We ran DFT-HSE06 on CdZnSe2 (P3m1) and found that its computed minimum vertical band gap is 1.678 eV. Experimentally, CdZnSe2 (alloy, F-43m) has a band gap of 2.1 eV (experimental value quoted from Adachi's 2009 compilation).
When zinc sulphide (P6$_{3}$mc, no. 186) (+1% biaxial strain in the (0001) plane) is calculated with r2SCAN+D3(BJ), the computed minimum vertical band gap is 2.670 eV. As measured, unstrained ZnS (zincblende, F-43m) has a band gap of 3.54 eV (300 K, direct).
When 2H-tungsten diselenide (+1.2% shear strain between [11-20] and [1-100]) is calculated with r2SCAN+D3(BJ), the computed minimum vertical band gap is 1.613 eV. Measurements on unstrained WSe2 (2H, P63/mmc) find a smallest direct gap of 1.71 eV (77 K, A exciton transition energy, exciton binding not added).
We ran DD-RSH-CAM on KLi$_{2}$BiS$_{4}$ (I$\bar{4}$2m, no. 121) and found that its computed minimum vertical band gap is 2.719 eV.
We ran DFT-HSE06 on strontium peroxide (Immm, no. 71) (-2% uniaxial strain along [100]) and found that its computed minimum vertical band gap is 4.312 eV, its strain energy E$_{s}$ is 1.620 meV/atom and its σ$_{uniaxial}$ (tensile > 0) is -1.669 GPa.
When In2Al3N5 (R3m) is calculated with GW (G₀W₀@HSE06), the computed minimum vertical band gap is 2.491 eV.
We ran r2SCANh on ordered In$_{0.25}$Ga$_{0.75}$P$_{0.25}$As$_{0.75}$ (R3m, no. 160) and found that its computed minimum vertical band gap is 1.015 eV.
When YClBr2 (C2/m) is calculated with TASK, the computed minimum vertical band gap is 5.546 eV.
We ran DSH on C$_{4}$Te$_{6}$ (P2$_{1}$/c, no. 14) and found that its computed minimum vertical band gap is 1.041 eV.
When chalcopyrite CuBSe$_{2}$ (-3% biaxial strain in the (100) plane) is calculated with DFT-PBEsol, the computed minimum vertical band gap is 1.150 eV.
We ran PBE0 on RbKNaAs (F$\bar{4}$3m, no. 216) (on the lattice of RbKNaSb) and found that its computed minimum vertical band gap is 1.217 eV.
We ran GLLB-SC on A-type yttria and found that its computed minimum vertical band gap is 7.697 eV. In the lab, Y2O3 (Ia-3) shows a band gap of 5.6 eV (approximate).
When Ge2HfN4 (R3m) is calculated with DFT-HSE06, the computed minimum vertical band gap is 2.262 eV.
We ran LDA (VWN) on ScPdP (F$\bar{4}$3m, no. 216) and found that its computed minimum vertical band gap is 1.035 eV.
We ran DD-RSH-CAM on Cs$_{2}$SeI$_{4}$ (I4/mmm, no. 139) (-2.4% biaxial strain in the (001) plane) and found that its computed minimum vertical band gap is 3.508 eV.
We ran SG4 on yttrium oxyorthogermanate (Cmc2$_{1}$, no. 36) (on the lattice of Bi2GeO5) and found that its computed minimum vertical band gap is 2.800 eV.